Calculated properties

## Mo6Ni7 in R-3m
HSEsol results
D(E) averaged from about 0.4 eV below to about 0.4 eV above E_F: 0.785 states/eV per atom

## MoCo2Ni(100) in I-4m2, film thickness 5.3 Å
HSE06 results
remark: doubtful
work function Φ: 4.25 eV

## TiAl3-type Pd3In, Si_Pd (site 2 of 2), 1-in-24 replacement
BEEF-vdW results
remark: doubtful: it includes the strain energy of another functional's geometry
substitution energy E_sub: 0.51 eV

## SiC in Amm2, neutral Si-on-C antisite (next to 2 C), 48-atom cell, C-rich
r²SCAN results
formation energy E_f: -0.47 eV

## TiVMo2N4 in P3m1
HSE06 results
D(E) averaged from about 0.4 eV below to about 0.4 eV above E_F: 0.382 states/eV per atom

## LiAgSO4 in I-4
r²SCAN results
cell volume per atom: 13.8 Å3/atom

## Ta2NbP(010) in Cmcm, film thickness 9.6 Å
HSE06 results
D(E) averaged from about 0.2 eV below to about 0.2 eV above E_F: 0.572 states/eV per atom

## CsLi2Sb(100) in Pmmn, film thickness 9.5 Å
HISS+SOC results
ionization potential: 3.66 eV

## Zr2GaN in R3m, v_Zr[0] (site 1 of 2), 28 atoms per supercell
AM05 results
D(E) averaged from about 0.4 eV below to about 0.4 eV above E_F: 0.420 states/eV per atom

## BiSbP2S2 in P1
r2SCAN+D3(BJ) results
remark: doubtful: the cell and its end members may not have kept one structure
SbPS–BiPS mixing energy (P1 endmembers as reference): -0.283 meV/atom

## Ba3Nb2O7 in I4/mmm, Sb_Nb, 1-in-4 replacement
r²SCAN results
D(E) averaged from about 0.4 eV below to about 0.4 eV above E_F: 0.284 states/eV per atom

## In2Ga3As4Sb in Cm, v_Ga[0] (next to 2 As and 2 Sb), relative to the pure elements, supercell of 30 atoms
r²SCAN results
remark: doubtful
formation energy E_f: 3.00 eV

## Nb6RuAu in Pm-3, Au_Ru[0], 32 atoms per supercell
r2SCAN+SOC results
D(E) averaged from about 0.4 eV below to about 0.4 eV above E_F: 0.864 states/eV per atom

## Al3NAsSb in Cm
vdW-DF2 results
D(E) averaged from about 0.4 eV below to about 0.4 eV above E_F: 0.197 states/eV per atom

## Co in P6/mmm
PBEsol+SOC results
magnetic moment: 1.61 μB per atom
observed: Co (P63/mmc): saturation moment per atom 1.72 μB (single crystal, Magnetization curves down to 2.4 K)

## cubic Nb3Sn, Au_Sn, 1-in-8 replacement
r²SCAN results
length of lattice vector a: 5.293 angstrom
⟨d⟩ from the doped site to its 12 NNs: 2.947 angstrom
ΔV_atom/V_atom: -0.637 %